DFT results

PBE gives the hafnium nickel silicide Hf3Ni2Si3 (Cmcm) a highest spin moment of any atom of 0.000 μB.
LDA gives Hg3Se2Te (Imm2) a lowest optical-branch frequency at the BZ center (negative for an imaginary mode) of 21.22 cm^-1.
SevenNet-0 (machine-learned potential) predicts that ordered Ge0.75Si0.25 (R3m) (-2.4% biaxial strain in the (11-20) plane) (remark: without LO-TO splitting) has a top zone-centre optical mode of 327 cm^-1.
PBE predicts that the barium antimonide BaSb2 (P2_1/m) (-1.5% uniaxial strain along [010]) has a volume of 36.2 Å3/atom.
PBE gives the strontium titanium niobium oxide Sr2TiNbO6 (P4/mmm) a volume of 12.9 Å3/atom.
r2SCAN gives W2TiVO8 (Pmmm) (+5.4% shear strain between [010] and [001]) a density of states within about 0.4 eV of the Fermi energy of 0.623 states/eV per atom and an energy relative to the unstrained structure of 9.453 meV/atom.
PBE+D3(BJ) predicts that the zirconium platinum sulfide ZrPtS4 (P2/m) (+2% uniaxial strain along [001]) (remark: doubtful) has a mean electronic dielectric constant ε_∞ of 13.79 and a mean long-wavelength refractive index of 3.713.
SevenNet-0 (machine-learned potential) gives the Ni-Co-In-Bi compound Ni2CoInBi (P3m1) (remark: doubtful: it relaxed to a cell whose proportions differ from the given one's by over 8%) a bulk elastic modulus of 76 GPa.
PBE predicts that Ba2CsAsBr2 (P-6m2) (-0.75% biaxial strain in the (0001) plane) (remark: doubtful) has a mean electronic dielectric constant ε_∞ of 4.809.
PBE gives the rhodium iridium oxide RhIrO4 (Pmn2_1) (+2.25% uniaxial strain along [100]) a density of states within about 0.4 eV of the Fermi energy of 0.515 states/eV per atom.
In experiments on BaTiO3 (Pm-3m), the volume is 12.87 Å³/atom (diffraction). PBE predicts that cubic BaTiO3 (Pm-3m) has a volume of 13.1 Å3/atom.
PBE predicts that the zirconium molybdenum nitride ZrMoN2 (P-6m2) has a volume of 12.9 Å3/atom.
MACE-MPA-0 (machine-learned potential) predicts that the magnesium beryllium oxide MgBe3O4 (P3m1) has a bulk elastic modulus of 162 GPa.
r2SCAN predicts that SnSiO4 (P21) has a m_e* of 0.57 m₀.
PBE gives the Ti-Cu-Ni-Al compound Ti2CuNiAl8 (P4/mmm) a computed bandgap of 0.00 eV.
rev-vdW-DF2 gives ordered W0.5Mo0.5S1.5Se0.5 (P3m1) (+2% biaxial strain in the (0001) plane) a volume of 19.1 Å3/atom.
PBE gives a 2D sheet of SnSSe a computed smallest direct gap of 1.361 eV.
PBEsol gives the nickel bismuth tin oxide NiBi2SnO6 (R3) a harmonic average of the effective mass of holes over crystal directions of 4.221 m₀ and a highest spin moment of any atom of 1.568 μB.
LDA gives Na6SbBi (P-6m2) (remark: without LO-TO splitting) a top zone-centre optical mode of 204 cm^-1.
SevenNet-0 (machine-learned potential) gives VMnAs2Br2 (Pm) (remark: doubtful: it relaxed to a cell whose proportions differ from the given one's by over 8%; without LO-TO splitting) a top zone-centre optical mode of 280 cm^-1.
HSE06 predicts that a sheet of CrGaS2Br2 has a magnetization M of 0.50 μB per atom.
PBEsol gives ordered Hf0.25Ti0.75N (Cmmm) (+1% biaxial strain in the (001) plane) a density of states within about 0.2 eV of the Fermi energy of 0.429 states/eV per atom, an energy relative to the unstrained structure of 3.413 meV/atom and an average in-plane stress (tensile positive) of 5.634 GPa.
PBEsol predicts that Co4FePt3 (I4/mmm) (+1% biaxial strain in the (001) plane) has a magnetization M of 1.36 μB per atom.
r²SCAN+D3(BJ) gives ordered In0.5Ga0.5S0.125Se0.875 (Pm) (+2.4% uniaxial strain along [010], other dimensions held) a harmonic average of the effective mass of holes over crystal directions of 0.259 m₀, an energy relative to the unstrained structure of 3.653 meV/atom and a uniaxial stress (tension positive) of 1.887 GPa.